First-principles data

We ran HSE06 hybrid DFT on BaCaSiO4 (I-4) and found that its calculated least direct gap is 5.91 eV.
When manganese phosphide (Fm$\bar{3}$m, #225) is calculated with r2SCAN meta-GGA, the formation energy is -0.46 eV/atom. In experiments on MnP (Pnma), the formation enthalpy is -113 kJ/mol, or -0.586 eV/atom.
We ran r2SCAN meta-GGA on ordered YMnGe$_{0.5}$Si$_{0.5}$ (P4mm, #99) and found that its density is 5.46 g/cm³, its cohesive energy is 4.57 eV/atom and its states at Fermi level is 0.31 per eV per atom.
We ran r2SCAN meta-GGA on K1 Mn1 Te2 (I$\bar{4}$m2, #119) and found that its formation energy is -0.74 eV/atom.
When potassium hexachloromanganate(IV) (Fm$\bar{3}$m, #225) is calculated with r²SCAN+U, the volume is 25.4 Å³/atom. In the lab, K2MnCl6 (Fm-3m) shows a volume of 24.92 Å³/atom (diffraction).
When O4 Si1 V2 (Fd$\bar{3}$m, #227) is calculated with r2SCAN meta-GGA, the formation energy is -2.62 eV/atom.
We ran r2SCAN meta-GGA on Li2ThO3 (Immm) and found that its volume is 11.1 Å³/atom.
When Al7 Co6 Mn7 (P4/mmm, #123) is calculated with r2SCAN meta-GGA (remark: the magnetic order is undecided), the net magnetic moment is 0.14 μB/atom.
We ran r2SCAN meta-GGA on Hf1 Re1 (Pm$\bar{3}$m, #221) and found that its shear modulus is 83 GPa and its Young's modulus is 222 GPa.
When Co2 Cs1 S2 (I4/mmm, #139) is calculated with r2SCAN meta-GGA, the volume is 20.8 Å³/atom.
When SrMnFeAs2 (P-3m1) is calculated with r2SCAN meta-GGA, the strain at the best simple match to Ni(111) that keeps its symmetry is 2.2 %.
When Heusler TiMnCo$_{2}$ (Fm$\bar{3}$m, #225) is calculated with r2SCAN meta-GGA, the volume is 12.5 Å³/atom.
When β-manganese selenide is calculated with HSE06 hybrid DFT, the largest atomic moment is 4.40 μB, the magnetisation is 0.00 T and the lead of parallel spins over the best other order is -83 meV per magnetic atom.
When Co2 Mg2 Ni1 Se5 (P$\bar{4}$m2, #115) is calculated with r2SCAN meta-GGA, the density is 4.42 g/cm³ and the cohesive energy is 3.70 eV/atom.
We ran r²SCAN+U on CrVO3 (R3c) and found that its formation energy is -2.44 eV/atom.
We ran HSE06 hybrid DFT on BaSr2AlO4F (I4/mcm) and found that its calculated least direct gap is 6.21 eV.
We ran mBJ on As1 Cs1 Sr1 (P4/nmm, #129) and found that its calculated excess of the least direct gap over the band gap in mBJ is 0.14 eV.
We ran r2SCAN meta-GGA on Ni1 O4 Sr3 (Pm$\bar{3}$m, #221) and found that its strain at the best match to Ni(001) that keeps its symmetry is 1.2 %, its smallest cell that fits Ni(001) within 2% is 24 Å², its strain at the best simple match to Ni(001) that keeps its symmetry is 1.2 % and its strain at the best simple match to Ni(001) is 1.2 %.
We ran r2SCAN meta-GGA on Fe1 Mn1 O2 (Cc, #9) and found that its calculated band gap is 0.43 eV.
We ran r2SCAN meta-GGA on La2Co2Br (P-6m2) (remark: the magnetic order is undecided) and found that its net magnetic moment is 0.52 μB/atom.
When Br1 N1 Sc2 (P6$_{3}$/mmc, #194) is calculated with r2SCAN meta-GGA, the density is 4.77 g/cm³, the energy above competing phases is 130 meV/atom, the cohesive energy is 5.19 eV/atom and the states at Fermi level is 0.27 per eV per atom.
We ran PBEsol+DMFT at 600 K with a fixed double counting, paramagnetic on NdCr2AsO (I41/amd) (double counting: fixed, kelvin: 600) (remark: 4f levels left out; 4f moments left out) and found that its paramagnet's gap by DMFT is 0.0 eV, its paramagnet's largest lasting local moment along one axis by DMFT is 3.56 μB and its largest instantaneous local moment along one axis by DMFT is 3.81 μB.
We ran r²SCAN+U+rVV10 on Cl5 Cs2 Mn1 (P4/mmm, #123) and found that its density is 3.20 g/cm³ and its energy above competing phases is 4 meV/atom.
We ran r2SCAN meta-GGA on dinickel boride (I4/mcm, #140) and found that its density is 8.32 g/cm³, its energy above competing phases is -20 meV/atom, its cohesive energy is 5.45 eV/atom and its states at Fermi level is 0.57 per eV per atom. As measured, it has a density of 8.03 g/cm³ (X-ray).